Simulation summary

Formula, Symmetry, Case, Functional, Remark, Theoretical band gap [eV], experimental value
stillwellite-type BaBPO5, -, -, PBEsol, -, 5.54, -
In4Al3P4As3, R3m, -, r2SCAN, -, 1.26, -
Ir2Bi5O12, "C2/m, #12", shear strain of +0.75% between the [001] and [010] directions, LDA, -, 0.00, -
B20 MnSi, -, at p = 15 GPa, PBEsol+DMFT, -, 0.00, "MnSi (P213) at ambient pressure: band gap 0 eV (a metal, no gap)"
ordered Si0.5Ge1.5N2O, "P1, #1", +4.5% equibiaxial strain in (001), B1WC, -, 4.12, -
Sn3GeTe4, P2/c, -, rev-vdW-DF2, -, 0.00, -
Ge2SnSiO8, Pmmm, "+2% uniaxial strain along [001], other dimensions held", GLLB-SC, -, 3.38, -
AuGe4, "Ccce, #68", -, mBEEF, -, 0.00, -
Pd3Cu7, "C2/m, #12", -, vdW-DF3-opt1, -, 0.00, -
ScAgOSe, "P4/nmm, #129", -, GW (G₀W₀@r2SCAN), -, 2.07, -
W2IrPt, "Pmmm, #47", -, HSE06, -, 0.00, -
paraelectric LiTaO3, -, shear strain of +4.5% between the [0001] and [1-100] directions, HSE06, -, 4.72, unstrained LiTaO3 (R3c): band gap 4.7 eV
CaMn2O5, "Pmmn, #59", +3% uniaxial deformation along [001], r2SCAN, doubtful, 0.96, -
LiFe2B2, I4/mmm, on the lattice of MgFe2B2, PBEsol+DMFT, -, 0.00, -
ordered Cd0.6Mg0.4S0.2Te0.8, "Cm, #8", -, HSE12s, -, 2.02, -
Ba2IrO4, "I4/mmm, #139", -0.8% equibiaxial strain in (100), r2SCAN+SOC, -, 0.00, "Ba2IrO4 (I4/mmm): band gap 0.11 eV (film, 295 K, optical absorption edge)"
Cs6OSe2, "P-3m1, #164", at p = 1 GPa, r2SCAN, -, 2.40, -
ordered TaGaOBr0.5Cl3.5, "P1, #1", -, LC-ωPBE, -, 7.44, -
SeOCl2, P21/m, at 1 GPa, HSEsol, -, 3.72, -
NiTe2, "R-3m, #166", -, r2SCAN, -, 0.00, "NiTe2 (P-3m1): band gap 0 eV (a metal, no gap)"
TiSnTaSe6, P3m1, -, HSE06, -, 0.00, -
TaNb6, "I4/mmm, #139", -, SG4, -, 0.00, -
RbZnAuTe2, "Cmme, #67", +1.2% equibiaxial strain in (010), HSE06, -, 2.06, -
Sn3SeTe2, "C2/c, #15", -0.8% equibiaxial strain in (001), HSE06, -, 0.00, -